Calculated properties

crystal; symmetry; system; expt.; theory; remark; result
tetragonal ordered Sn0.5Ge0.5O2; P-421m; (001) facet, t_film = 12.2 Å; -; GGA-PBEsol; -; electron affinity 5.8 eV
cubic double perovskite Ba2MgWO6; -; -; a = 8.101 Å (single crystal, 100 K, single-crystal X-ray diffraction); GGA-PBE; -; lattice constant a 8.175 Å
beta-Sn3N4; P63/m; (0001) surface, 8.6 Å film; -; GGA-PBE; doubtful: it includes the strain energy of another functional's geometry; surface energy 1.5 J/m²
orthorhombic PtNiGe2; Pmc21; (010) facet, t_film = 11.9 Å; -; GGA-PBEsol; -; density of states within about 0.2 eV of the Fermi level 0.541 states/eV per atom